Relaxed structures from a DFT study of As on O's site in BaTiO3 (R3m)

They can include metastable forms and reference structures, such as a clean host or a free molecule. Learned potentials proposed many of the starting structures, and made any amorphous part.

A periodic cell (1 As, 12 Ba, 35 O and 12 Ti atoms, charge +7), relaxed in DD-RSH-CAM:
60
Lattice="-5.6797 6.5584 -4.6628 2.8399 8.198 4.6628 5.6797 6.5584 -4.6628" pbc="T T T"
O 1.438 12.232 -7.188
O -2.788 9.746 -6.882
O 2.913 9.76 -6.905
O -1.451 12.233 -6.864
O 0.015 14.625 -6.915
Ti 2.747 8.336 -5.864
Ti -0.266 13.062 -5.771
Ba 2.434 11.517 -5.098
O -1.37 13.889 -4.655
O 2.845 16.416 -4.694
O -1.445 8.977 -4.605
O 1.361 9.058 -4.628
O -0.076 11.438 -4.602
O 1.454 18.831 -4.582
O 4.213 8.869 -4.522
O 1.559 13.955 -4.524
Ba 0.075 16.278 -4.507
O 2.82 6.375 -4.437
O 4.98 11.502 -4.385
Ti -0.202 9.732 -3.688
Ti 2.93 14.842 -3.706
Ti -2.811 5.133 -3.547
Ti 5.591 9.339 -3.522
As 4.145 11.545 -2.93
O 2.8 10.638 -2.456
Ba 0.088 13.138 -2.379
Ba 2.841 17.993 -2.373
O -1.475 5.831 -2.348
Ba 2.716 8.017 -2.298
Ba -2.866 8.189 -2.332
O 0.018 8.248 -2.309
O -1.39 10.63 -2.285
O 3.458 12.95 -2.309
O -1.296 15.523 -2.254
O 4.38 15.631 -2.256
O -2.756 13.001 -2.238
O 1.502 15.542 -2.249
Ba 0.026 3.301 -2.106
O 5.405 10.771 -2.129
Ba 6.035 13.467 -2.102
O 1.2 5.747 -1.971
Ti -0.135 6.706 -1.305
Ti 0.099 16.314 -1.337
Ti -2.473 11.553 -1.076
Ti 2.895 11.463 -0.59
Ba 2.748 4.941 0.032
O -1.4 7.523 0.004
O -1.284 12.248 -0.014
O 1.457 12.275 -0.013
Ba -2.776 14.67 -0.01
O 0.054 14.727 0.007
Ba 2.95 14.75 -0.017
Ba 0.058 9.811 0.103
O 2.892 9.832 0.147
O 1.361 2.56 0.189
O 1.52 7.461 0.197
O 4.276 12.221 0.239
Ti 5.852 13.015 1.135
Ti 2.8 8.225 1.241
O 1.595 9.056 2.416

A periodic cell (1 As, 12 Ba, 35 O and 12 Ti atoms, charge +6, net moment 1 μB), relaxed in DD-RSH-CAM with forces of up to 0.14 eV/Å left:
60
Lattice="-5.6797 6.5584 -4.6628 2.8399 8.198 4.6628 5.6797 6.5584 -4.6628" pbc="T T T"
O 1.487 12.274 -7.279
O -2.732 9.765 -6.869
O -1.4 12.301 -6.89
O 0.009 14.741 -6.864
Ti -0.214 13.168 -5.785
Ba 2.425 11.355 -5.298
O 1.373 8.995 -4.653
O 2.888 16.399 -4.711
Ba -5.61 6.54 -4.641
O -1.405 8.975 -4.606
O -0.042 11.412 -4.632
O -1.337 13.896 -4.627
O 1.568 13.913 -4.578
O 1.477 18.835 -4.59
O 2.866 6.421 -4.498
O 4.205 8.932 -4.511
Ba 0.11 16.317 -4.517
Ti -0.127 9.74 -3.715
Ti 2.951 14.788 -3.714
Ti -2.747 5.148 -3.624
Ti 5.52 9.544 -3.518
As 3.699 11.609 -2.999
Ba -2.852 8.188 -2.356
Ba 0.195 13.066 -2.397
Ba 2.867 17.984 -2.404
O -1.423 5.794 -2.347
Ba 2.742 8.136 -2.282
O 0.034 8.218 -2.282
O -1.373 10.634 -2.296
O 2.189 10.858 -2.323
O 1.524 15.551 -2.292
O 4.391 15.564 -2.297
O -2.747 12.998 -2.244
O 3.306 13.075 -2.196
Ba 5.97 13.272 -2.174
O -1.276 15.54 -2.231
Ba 0.059 3.302 -2.08
O 1.293 5.772 -2.027
O 4.675 10.698 -1.937
Ti 0.152 16.314 -1.365
Ti -0.073 6.664 -1.299
Ti 5.634 16.382 -1.25
Ti -2.427 11.553 -1.086
Ti 2.93 11.426 -0.548
Ba 2.811 4.93 -0.002
O -1.39 7.45 0.017
O -1.225 12.257 -0.039
O 0.133 14.744 -0.035
Ba 2.983 14.735 -0.012
Ba 0.096 9.787 0.066
O 1.507 12.272 0.089
O 1.547 7.439 0.186
O 2.912 9.818 0.231
O 1.325 2.637 0.268
O 4.313 12.259 0.308
O -0.357 4.902 0.452
Ti 5.865 13.071 1.121
Ti 2.809 8.167 1.277
O 0.111 11.259 2.37
O 1.575 8.958 2.455

A periodic cell (12 Ba, 36 O and 12 Ti atoms), relaxed in DD-RSH-CAM with forces of up to 0.17 eV/Å left:
60
Lattice="-5.6797 6.5584 -4.6628 2.8399 8.198 4.6628 5.6797 6.5584 -4.6628" pbc="T T T"
O -2.856 9.803 -6.892
O 2.832 9.806 -6.891
O -1.397 12.325 -6.892
O 1.362 12.332 -6.889
O -0.021 14.724 -6.89
O 1.436 17.243 -6.897
Ti -0.031 13.129 -5.958
Ba 2.821 11.489 -4.697
O -2.85 6.531 -4.565
O 2.825 6.518 -4.557
O -1.396 9.05 -4.558
O 1.365 9.052 -4.559
O 4.282 9.05 -4.562
O -0.016 11.441 -4.554
O 1.445 13.973 -4.558
O 4.203 13.974 -4.562
O 2.824 16.369 -4.562
Ti -0.018 9.84 -3.632
Ti 5.668 9.848 -3.63
Ti 2.819 14.764 -3.632
Ba -2.859 8.204 -2.364
Ba 2.83 8.212 -2.364
Ba -0.018 13.123 -2.363
Ba 5.662 13.13 -2.363
Ba 2.828 18.048 -2.361
O -1.401 5.773 -2.23
O 1.362 5.774 -2.23
O -0.013 8.166 -2.231
O -1.484 10.689 -2.225
O 1.444 10.694 -2.224
O 4.205 10.695 -2.228
O -2.859 13.077 -2.229
O 2.825 13.085 -2.231
O -1.39 15.603 -2.23
O 1.371 15.611 -2.231
O 4.29 15.616 -2.226
Ti -0.016 6.565 -1.303
Ti -2.867 11.475 -1.302
Ti 2.826 11.49 -1.303
Ti -0.012 16.393 -1.3
Ti 5.673 16.409 -1.298
Ba 2.826 4.922 -0.031
Ba -0.017 9.848 -0.033
Ba 5.663 9.845 -0.028
Ba 2.827 14.768 -0.035
O 1.362 2.494 0.101
O -0.018 4.886 0.102
O 1.445 7.406 0.101
O 4.211 7.402 0.097
O 2.826 9.797 0.108
O -1.384 12.335 0.108
O 1.368 12.333 0.101
O 4.282 12.326 0.104
O 7.046 12.326 0.099
Ti 2.822 8.202 1.03
Ti -0.009 13.128 1.034
Ti 5.667 13.118 1.03
Ba 2.828 11.486 2.303
O 1.37 9.051 2.43
Ba 2.828 8.204 4.633
